Calculated properties

AgW3 [Immm, orthorhombic] by r2SCAN+rVV10 (remark: doubtful: it includes the strain energy of another functional's geometry) -> formation energy 0.61 eV atom⁻¹
ordered Ga0.25Al0.75 [C2/m, monoclinic] by vdW-DF -> formation energy 0.05 eV atom⁻¹
LiAgIn2Te4 [I-4] by DFT-PBEsol -> formation energy -0.40 eV atom⁻¹
PbHg4Se2Te3 [R3m] by DFT (LDA) -> formation energy -0.12 eV atom⁻¹
CoIrCaSi2 [I-4m2, tetragonal] by optPBE-vdW -> formation energy -0.75 eV atom⁻¹
Pt3S8 [R-3, rhombohedral] by SevenNet-0 (machine-learned potential) (remark: doubtful: it relaxed to a cell whose proportions differ from the given one's by over 8%) -> formation energy -0.22 eV atom⁻¹
Al2MgB6 [R-3m, rhombohedral] by PET-OMAD-S (machine-learned potential) -> formation energy -0.10 eV atom⁻¹
Al2Zn3O6 [R3m, rhombohedral] by DFT (r2SCAN) -> formation energy -2.32 eV atom⁻¹
W2TaS4 [C2/m, monoclinic] by WC (remark: doubtful: it includes the strain energy of another functional's geometry) -> formation energy -0.76 eV atom⁻¹
Ga4ZnP4S [R3m, rhombohedral] by vdW-DF-C09 (remark: doubtful: it includes the strain energy of another functional's geometry) -> formation energy -0.47 eV atom⁻¹
ordered IrNiGe0.5Si0.5 [P4mm, tetragonal] by DFT (LDA) (remark: doubtful: it includes the strain energy of another functional's geometry) -> formation energy -0.35 eV atom⁻¹
NiTiSi2 [Pmn21, orthorhombic] by hybrid DFT (HSE06) (remark: doubtful: it includes the strain energy of another functional's geometry) -> formation energy -0.58 eV atom⁻¹
AlB3N3P [R3m, rhombohedral] by hybrid DFT (HSE06) -> formation energy -0.65 eV atom⁻¹
Mg3SeO2 [Cmc21] by DFT-PBEsol -> formation energy -2.19 eV atom⁻¹
RuVTiC [P-3m1, trigonal] by MACE-MPA-0 (machine-learned potential) -> formation energy -0.53 eV atom⁻¹
Al6TiLu [P-6m2, hexagonal] by DFT-PBEsol -> formation energy -0.33 eV atom⁻¹
Fe8Co [I4/mmm, tetragonal] by PET-OMat-S (machine-learned potential) -> formation energy 0.09 eV atom⁻¹
Ti6As [P-31m] by DFT (LDA) (remark: doubtful: it includes the strain energy of another functional's geometry) -> formation energy -0.05 eV atom⁻¹
Ga3Pd2Ca [P6/mmm, hexagonal] by hybrid DFT (HSE06) -> formation energy -0.76 eV atom⁻¹
Si5CGe4 [I-4m2, tetragonal] by hybrid DFT (HSE06) -> formation energy 0.23 eV atom⁻¹
IrLiRb2Cl6 [I4/m, tetragonal] by DFT (LDA) -> formation energy -1.79 eV atom⁻¹
Bi2Sn2Te5 [Cm, monoclinic] by DFT-PBEsol -> formation energy -0.20 eV atom⁻¹
GaSnCsF6 [P1, triclinic] by hybrid DFT (HSE06) -> formation energy -2.67 eV atom⁻¹
Al3RhLa3Ge2 [P-62m, hexagonal] by hybrid DFT (HSE06) -> formation energy -0.92 eV atom⁻¹
Cd2MgS2Te [P3m1, trigonal] by DFT-PBEsol -> formation energy -0.72 eV atom⁻¹
Sn2S3 [R-3m, rhombohedral] by rVV10 -> formation energy -0.50 eV atom⁻¹; vs measured: Sn2S3 (Pnma): formation enthalpy -63 kcal/mol, or -0.546 eV/atom (298 K)
ordered ZnSn0.5Ge0.5N2 [I-4, tetragonal] by DFT (LDA) -> formation energy -0.41 eV atom⁻¹
CuAuZr4 [I422, tetragonal] by DFT-PBEsol -> formation energy -0.27 eV atom⁻¹
orthorhombic SiS2 [Ibam] by RPA@r2SCAN -> formation energy -0.87 eV atom⁻¹; vs measured: formation enthalpy -250 kJ/mol (298 K, thermochemical tables)
Ir7Nb [Fm-3m, cubic] by OFR2 -> formation energy -0.28 eV atom⁻¹
PbSi3Ge4 [R3m, rhombohedral] by DFT (r2SCAN) -> formation energy 0.15 eV atom⁻¹
Cu2Mg2Ba [I4/mmm, tetragonal] by BEEF-vdW -> formation energy -0.10 eV atom⁻¹